Simulation summary

| crystal | space group | system | functional | remark | result | observed |
|---|---|---|---|---|---|---|
| melilite-type MnSr$_2$Ge$_2$O$_7$ | - | neutral oxygen vacancy (V$_{\mathrm{O}}$) (site 3 of 3), 48-atom cell, from the pure elements | r²SCAN | - | formation energy 3.65 eV | - |
| trigonal VMnCsCl$_6$ | P312 | neutral copper at an interstitial site (Cu$_{\mathrm{i}}$), 27-atom cell | PBEsol | - | density of states within about 0.4 eV of the Fermi level 0.424 states/eV per atom; spin polarisation near the Fermi level 99.71 %; net spin moment of the cell 22 μB; largest spin moment on one atom 4.388 μB | - |
| tetragonal TiGeO$_4$ | I4$_1$md | neutral titanium vacancy (V$_{\mathrm{Ti}}$), 48-atom cell | r2SCAN-L | - | theoretical widest gap near the Fermi level 1.589 eV; theoretical gap between filled and empty levels 0.000 eV | - |
| trigonal Pt$_3$TiSi$_6$ | P3m1 | - | r2SCAN+SOC | - | density of states within about 0.2 eV of the Fermi level 0.372 states/eV per atom | - |
| tetragonal RhV | P4/mmm | cobalt at the vanadium position (Co$_{\mathrm{V}}$), 1 in 16 | r²SCAN | doubtful | net spin moment of the cell 2.37 μB | - |
| monoclinic Pd$_5$Ca$_6$ | C2/m | gold at the palladium position (Au$_{\mathrm{Pd}}$) (site 1 of 3), 1 in 15 | LDA | - | density of states within about 0.4 eV of the Fermi level 0.397 states/eV per atom | - |
| orthorhombic AlNiRhY$_2$ (100) | Imm2 | 8.2 Å film | r²SCAN | - | surface energy 1.49 J/m² | - |
| 2H-SnS$_2$ | P$\bar{3}$m1 | neutral sulfur on the tin site (S$_{\mathrm{Sn}}$), 27-atom cell, S-rich | LDA | - | formation energy 0.60 eV | - |
| tetragonal Zn$_3$Hf$_2$Sc | P4/mmm | - | vdW-DF3-opt1 | - | density of states within about 0.4 eV of the Fermi level 0.705 states/eV per atom | - |
| triclinic MnBaP$_2$O$_7$ | P$\bar{1}$ | - | PBEsol | - | net magnetic moment 0.45 μB per atom | - |
| tetragonal Al$_2$AgTi | I$\bar{4}$m2 | neutral aluminum vacancy (V$_{\mathrm{Al}}$) (site 2 of 2), 36-atom cell | HSE06 | - | density of states within about 0.4 eV of the Fermi level 0.609 states/eV per atom | - |
| cubic CeSb (001) | Fm$\bar{3}$m | 9.4 Å film | r²SCAN | - | surface energy 0.63 J/m² | - |
| hexagonal Zr$_7$Hf$_2$ (10$\bar{1}$0) | P$\bar{6}$2m | 22.4 Å film | r²SCAN | - | density of states within about 0.2 eV of the Fermi level 1.191 states/eV per atom | - |
| ZnTeMoO6 | P21212 | - | HSE06+D3(BJ) | - | theoretical widest gap near the Fermi level 4.156 eV; theoretical gap between filled and empty levels 4.156 eV | - |
| monoclinic Al$_5$Ti$_2$ (100) | C2/m | 5.7 Å film | r²SCAN | - | mean distance to the nearest neighbour 2.713 Å; distance between the film's outermost nuclei 4.396 Å; shortest distance between two atoms 2.700 Å | - |
| hexagonal V$_3$S$_4$ | P6$_3$/m | tungsten at the vanadium position (W$_{\mathrm{V}}$), 1 in 12 | PBEsol+DMFT | - | largest lasting moment of a d shell in the paramagnet 0.418 μB; largest instantaneous moment of a d shell 1.868 μB | - |
| K2NiF4-type TiSr$_2$O$_4$ | - | hydrogen at the oxygen position (H$_{\mathrm{O}}$) (next to 1 Ti), 1 in 20 | WC | doubtful | net spin moment of the cell 0.111 μB; largest spin moment on one atom 0.021 μB | - |
| tetragonal Ni$_2$PtRh$_5$ | I4/mmm | neutral nickel vacancy (V$_{\mathrm{Ni}}$), 32-atom cell, from the pure elements | PET-OMat-S (machine-learned potential) | - | formation energy 1.52 eV | - |
| orthorhombic Ni$_2$MgH$_3$ (110) | Cmce | 4.0 Å film | r2SCAN+rVV10 | - | density of states within about 0.2 eV of the Fermi level 0.303 states/eV per atom | - |
| orthorhombic AlAuY | Pnma | platinum at the gold position (Pt$_{\mathrm{Au}}$), 1 in 8 | r²SCAN | - | substitution energy -1.04 eV | - |
| Sb2SeTe2 | P21/m | neutral Se vacancy, 40-atom cell | HSE06+D3(BJ) | - | theoretical widest gap near the Fermi level 0.496 eV; theoretical gap between filled and empty levels 0.496 eV | undoped Sb2SeTe2 (R-3m): band gap = 0.34 eV (296 K, optical transmission) |
| C15 Pt$_2$Pu | - | neutral plutonium vacancy (V$_{\mathrm{Pu}}$), 24-atom cell, Pt-rich | r²SCAN | doubtful: it includes the strain energy of another functional's geometry | formation energy -1.34 eV | - |
| rhombohedral ScBr$_3$ | R$\bar{3}$ | 2D form, 1 layer | r2SCAN+D3(BJ) | - | ionization potential 7.61 eV | - |
| tetragonal Cu$_2$CoZr | I4/mmm | - | r²SCAN | - | density of states within about 0.2 eV of the Fermi level 0.346 states/eV per atom; mean Fermi velocity 4.555 10⁵ m/s; shear modulus (Hill average) 46.92 GPa; Young's modulus (Hill average) 128.4 GPa; elastic constant C11 205.9 GPa; elastic constant C12 161.4 GPa | - |